Simulation summary

AuTeBr7 (Cm, No. 8) | r2SCAN+D4 | volume 38.9 Å³/atom
LiH2SeI (Pmma, No. 51) | r2SCAN+rVV10 | volume 20.7 Å³/atom
TlPd2Se3 (R-3m, No. 166) | r2SCAN+rVV10 | volume 23.3 Å³/atom
rhombohedral BiI3 | r2SCAN+rVV10 | volume 43.2 Å³/atom; vs experimental value: volume = 42.23 Å³/atom (diffraction)
AgIn (R-3m, No. 166) | DFT (r2SCAN) | volume 20.7 Å³/atom
AgSbP2S6 (P2_1, No. 4) | r2SCAN+rVV10 | volume 21.9 Å³/atom
MgCdIn (I4_1/amd, No. 141) | DFT (r2SCAN) | volume 22.3 Å³/atom
Sc2HgH2 (I4/mmm, No. 139) | DFT-PBEsol | volume 13.4 Å³/atom
PbCO3 (R-3c, No. 167) | hybrid DFT (HSE06) | volume 15.0 Å³/atom; vs experimental value: PbCO3 (Pnma): volume = 13.50 Å³/atom (diffraction)
LiAgBr2 (Pmn2_1, No. 31) | DFT (r2SCAN) | volume 27.6 Å³/atom
KZrS2 (R-3m, No. 166) | DFT-PBE | volume 22.7 Å³/atom
ZrSiSe (P4/nmm, No. 129) | rev-vdW-DF2 | volume 18.5 Å³/atom; vs experimental value: volume = 18.30 Å³/atom (diffraction)
KNa2Au3H9 (I4/mmm) | DFT (r2SCAN) | volume 12.4 Å³/atom
Na3Li5Si2O8 (Cc, No. 9) | DFT (r2SCAN) | volume 10.6 Å³/atom
Bi4O7 (P2_12_12_1, No. 19), without spin polarization | r2SCAN+rVV10 | volume 15.2 Å³/atom; vs experimental value: Bi4O7 (P-1): volume = 15.47 Å³/atom (diffraction)
NaAcO2 (I41/amd) | DFT (r2SCAN) | volume 18.3 Å³/atom
NaIO2F2 (Cmcm) | DFT (r2SCAN) | volume 15.5 Å³/atom; vs experimental value: volume = 15.43 Å³/atom (293 K, diffraction)
antifluorite Mg2Ge | DFT (r2SCAN) | volume 21.5 Å³/atom
SrSnS2 (Pm) | r2SCAN+rVV10 | volume 25.2 Å³/atom
In6Te2Se7 (P31m, No. 157) | DFT-PBE | volume 31.9 Å³/atom
LiNi2O4 (P2/m, No. 10) | DFT (r2SCAN) | volume 9.4 Å³/atom
La6RuPt (P2_1/m, No. 11) | DFT-PBEsol | volume 29.6 Å³/atom
Pd2Te (Fm-3m, No. 225) | DFT (r2SCAN) | volume 20.1 Å³/atom
TlSnCl3 (R3c, No. 161) | DFT (r2SCAN) | volume 34.5 Å³/atom
Rb2K7(BH4)2 (I-4m2, No. 119) | DFT-PBEsol | volume 34.9 Å³/atom
Na2HgO2 (I4/mmm, No. 139) | DFT (r2SCAN) | volume 15.3 Å³/atom; vs experimental value: volume = 15.58 Å³/atom (diffraction)
Tl2Pd3AuSe6 (P-3m1, No. 164) | r2SCAN+rVV10 | volume 22.6 Å³/atom
NaDyTi2O6 (R3) | DFT (r2SCAN) | volume 11.2 Å³/atom
Ba2H2ICl (P4mm, No. 99) | r2SCAN+rVV10 | volume 26.6 Å³/atom
RbZn4P3 (P4/mmm, No. 123) | hybrid DFT (HSE06) | volume 21.1 Å³/atom; vs experimental value: volume = 20.74 Å³/atom (200 K, diffraction)
Li6Zr4S11 (C2/m) | DFT (r2SCAN) | volume 18.9 Å³/atom
Ca3Au4 (R-3) | DFT (r2SCAN) | volume 23.2 Å³/atom